Crystal, Space group, System, Functional, Result, experiment
Hf4GaGeC2, P-6m2, -, PET-MAD-S 1.6 (machine-learned potential), heat of formation -0.90 eV/atom, -
ZrNi3Ge4, Pm, -, r²SCAN, cell parameter a 5.087 Å; lattice constant b 3.808 Å; unit-cell parameter c 6.211 Å; density ρ 7.727 g/cm^3; mean nearest-neighbour distance 2.440 Å; lattice parameter β (conventional cell) 94.78 degrees, -
palladium telluride (Pd2Te3), "R-3m, rhombohedral", -, r2SCAN+rVV10, c33 89.79 GPa; c44 41.59 GPa; Poisson's ratio from the Hill-averaged bulk and shear moduli 0.348; longitudinal acoustic velocity (polycrystalline average) 3.653 km s⁻¹; isotropic aggregate VS 1.765 km s⁻¹; elastic-constant Debye temperature TD 207.3 K, -
KNbN2, Fd-3m, -, mBEEF, atomic volume 21.2 Å³/atom, -
SnCdNa2SSe3, "Cm, monoclinic", -, PBEsol, calculated band gap 0.82 eV, -
BAl3P2As2, Cmm2, -, HSE06, calculated min. direct gap 1.539 eV, -
NaTaI6, C2/m, +1% biaxial strain in the (010) plane, r2SCANh, calculated min. direct gap 1.869 eV, -
Ag3VO4 (silver orthovanadate), "I-42m, tetragonal", -, HSE06, atomic volume 15.6 Å³/atom, "Ag3VO4 (C2/c): volume 14.58 Å³/atom (100 K, diffraction)"
intermetallic TiMo8, "I4/mmm, tetragonal", -, HISS, electronic density of states near the Fermi level (within about 0.2 eV) 0.343 states/eV per atom, -
intermetallic Ru2NiAl3, "P4/mmm, tetragonal", -, PBEsol+DMFT, largest lasting magnetic moment of any d shell in the paramagnetic regime 0.095 Bohr magnetons; largest instantaneous d-shell magnetic moment 1.369 Bohr magnetons; quasiparticle mass enhancement 1.170, -
In2Se (indium(I) selenide), "Fmm2, orthorhombic", at p = 6 GPa, PET-OMat-S (machine-learned potential), atomic volume 23.3 Å³/atom, -
HfTe2 (hafnium ditelluride), "P63mc, hexagonal", +1.6% biaxial strain parallel to (0001), LDA, electronic density of states near the Fermi level (within about 0.2 eV) 0.257 states/eV per atom, -